KSnAs (space group P3m1) / HSE / calculated band gap E_g: 0.9 eV; vs experimental value: KSnAs (P63mc): optical gap = 0.65 eV (from a Tauc plot for an indirect gap, at an unstated temperature, by diffuse reflectance)
Hg2Zn4TeSSe4 (space group C2, #5) / GGA-PBEsol / ΔH_f: -0.5 eV atom⁻¹
K4ICl7 (space group P1) / r²SCAN (remark: doubtful) / average electron effective mass: 1.39 m_e
Na2TlBiI6 (space group R3, #146) / r2SCAN+D4 (remark: doubtful: it includes the strain energy of another functional's geometry) / ΔH_f: -1.1 eV atom⁻¹